Calculated properties

Calculations on monoclinic Al2 Cu2 Se3 Te1 in C2, no. 5 with r²SCAN yield a calculated max. energy gap near E$_F$ of 1.376 eV and a calculated HOMO-LUMO gap of 1.376 eV.
Measurements on SrAl2O4 (P21) find an optical gap of 6.5 eV (onset of fundamental absorption in VUV spectra). With vdW-DF-cx, we obtain for SrAl2O4 in P63 a calculated max. energy gap near E$_F$ of 4.262 eV and a calculated HOMO-LUMO gap of 4.262 eV.
As measured, InGa4N5 (alloy, P63mc) has a band gap of 2.66 eV (film, 45 nm, band-edge photoluminescence peak). With HSE, we obtain for Al substituting for Ga (site 3 of 4) in InGa4N5 in Cm (1 in 12) a calculated max. energy gap near E$_F$ of 2.358 eV and a calculated HOMO-LUMO gap of 2.358 eV.
Calculations on Y$_{\mathrm{La}}$ in monoclinic Ag1 La1 Se3 Sr1 in C2/m, no. 12 (on 1 of 6 sublattice sites) with HSE12 yield a calculated max. energy gap near E$_F$ of 2.099 eV and a calculated HOMO-LUMO gap of 2.099 eV.
Calculations on Sb substituting for Sn in ZnAl2SnO6 in R3 (1 in 4) with GGA-PBEsol yield a calculated max. energy gap near E$_F$ of 1.616 eV and a calculated HOMO-LUMO gap of 0.000 eV.
With DSH, we obtain for S$_{\mathrm{O}}$ (site 3 of 3) in rhombohedral Cr2 O11 Ta2 in R$\bar{3}$m, no. 166 (on 1 of 22 sublattice sites) a calculated max. energy gap near E$_F$ of 2.758 eV and a calculated HOMO-LUMO gap of 2.758 eV.
Experimentally, undoped GeO2 (rutile, P42/mnm) has a band gap of 4.68 eV (10 K, optical absorption). Calculations on V substituting for Ge in GeO2 in I4/m (25% V) with r2SCAN+D3(BJ) yield a calculated max. energy gap near E$_F$ of 1.397 eV and a calculated HOMO-LUMO gap of 0.000 eV.
In experiments on undoped ZnSe (F-43m), the band gap is 2.58 eV (298 K). Calculations on Zr$_{\mathrm{Zn}}$ in cubic zinc monoselenide (on 1 of 16 sublattice sites) with DFT-LDA yield a calculated max. energy gap near E$_F$ of 1.214 eV and a calculated HOMO-LUMO gap of 0.000 eV.